Calculated properties

| Formula | Space group | System | Method | Result | expt. |
|---|---|---|---|---|---|
| MgZn3S2Te2 | P3m1 | - | GGA-PBE | unit-cell parameter a 4.171 Å; c-axis lattice parameter 13.53 Å; density 4.396 g cm⁻³; avg. NN distance rNN 2.497 Å | - |
| cubic Co2FeAl | #225 | - | GGA-PBEsol | unit-cell parameter a 5.642 Å; density 7.422 g cm⁻³; avg. NN distance rNN 2.443 Å | a = 5.73 Å (polycrystal, X-ray diffraction) |
| tetragonal KLaHfSnO6 | #99 | +3.6% biaxial strain in the (001) plane | GGA-PBEsol | unit-cell parameter a 4.210 Å; c-axis lattice parameter 8.019 Å; density 6.672 g cm⁻³; avg. NN distance rNN 2.218 Å; shortest O nearest-neighbour distance 1.994 Å; longest O bond length in the first coordination shell 2.128 Å | - |
| hexagonal Ti2Mo2C3Si | #194 | -0.8% biaxial strain in the (0001) plane | GGA-PBE | unit-cell parameter a 3.050 Å; c-axis lattice parameter 22.96 Å; density 6.314 g cm⁻³; avg. NN distance rNN 2.193 Å; shortest Ti nearest-neighbour distance 2.080 Å; longest Ti bond length in the first coordination shell 2.080 Å | - |
| MgCd3Hg3Te7 | R3m | +2% biaxial strain in the (0001) plane | GGA-PBEsol | unit-cell parameter a 4.693 Å; c-axis lattice parameter 77.21 Å; density 6.281 g cm⁻³; avg. NN distance rNN 2.823 Å; shortest Hg nearest-neighbour distance 2.832 Å; longest Hg bond length in the first coordination shell 2.848 Å | - |
| V2Al5 | P4/mbm | - | GGA-PBEsol | unit-cell parameter a 8.960 Å; c-axis lattice parameter 2.696 Å; density 3.634 g cm⁻³; avg. NN distance rNN 2.665 Å; shortest Al nearest-neighbour distance 2.643 Å; longest Al bond length in the first coordination shell 2.927 Å | - |
| hexagonal ScV2N2Br | #187 | - | GGA-PBEsol | unit-cell parameter a 3.068 Å; c-axis lattice parameter 9.282 Å; density 5.589 g cm⁻³; avg. NN distance rNN 2.087 Å; shortest V nearest-neighbour distance 1.977 Å; longest V bond length in the first coordination shell 1.977 Å | - |
| orthorhombic ScPb2TaO6 | #25 | -1% uniaxial strain along [100] | r²SCAN | unit-cell parameter a 3.984 Å; unit-cell parameter b 8.148 Å; c-axis lattice parameter 4.248 Å; density 8.866 g cm⁻³; avg. NN distance rNN 2.045 Å; shortest Ta nearest-neighbour distance 1.847 Å | - |
| AuCuSn8 | C222 | - | GGA-PBE | unit-cell parameter a 6.655 Å; unit-cell parameter b 11.72 Å; c-axis lattice parameter 6.534 Å; density 7.889 g cm⁻³; avg. NN distance rNN 2.822 Å; shortest Cu nearest-neighbour distance 2.804 Å | - |
| trigonal LaGd3O6 | #156 | - | GGA-PBE | unit-cell parameter a 3.795 Å; c-axis lattice parameter 12.03 Å; density 7.821 g cm⁻³; avg. NN distance rNN 2.352 Å | - |
| rhombohedral CuInAl4S8 | #160 | -1% biaxial strain in the (11-20) plane | GGA-PBE | unit-cell parameter a 7.134 Å; c-axis lattice parameter 17.61 Å; density 3.455 g cm⁻³; avg. NN distance rNN 2.333 Å; shortest Al nearest-neighbour distance 2.301 Å; longest Al bond length in the first coordination shell 2.562 Å | - |
| monoclinic Pb4SnTe5 | #12 | +1% biaxial strain in the (100) plane | GGA-PBEsol | unit-cell parameter a 14.92 Å; unit-cell parameter b 4.578 Å; c-axis lattice parameter 11.22 Å; density 7.902 g cm⁻³; avg. NN distance rNN 3.194 Å; shortest Sn nearest-neighbour distance 3.165 Å | - |